## titanium tin selenide (TiSnSe₄), atomically thin sheet
DFT (PBEsol) results
work function: 5.7 eV

## SrHgPI [Pmm2]
DFT (PBE) results
remark: doubtful
static dielectric constant: 13

## GeSSe, atomically thin sheet, lattice parameters set to SnSSe values
PBE+SOC results
electron affinity: 5.9 eV

## B2 TiCu [Pm-3m], started as P4/mmm
r2SCAN meta-GGA results
remark: doubtful: it includes the strain energy of another functional's geometry
formation energy: -0.1 eV per atom
experiment: TiCu (P4/nmm): formation enthalpy -22.25 kJ/mol, or -0.1153 eV/atom (calorimetry)